DFT results

Q: What does HSE06@PBE give for AlBP2 (R3m)?
A: The calculated band gap E_g is 1.17 eV.

Task: estimate the PBE result for CsGeI2Br (Pmmm) (at 0.5 GPa).
Answer: calculated band gap E_g 1.56 eV

Q: What does HSE06@PBE give for W2MoO9 (Cmmm) (-4.5% biaxial strain in the (010) plane)?
A: The calculated band gap E_g is 1.92 eV.

Q: What does HSE06 give for wurtzite CdTe (P63mc)?
A: The calculated band gap E_g is 1.40 eV.
Experiment gives CdTe (P63mc) a band gap of 1.47 eV (film, UV-Vis absorption).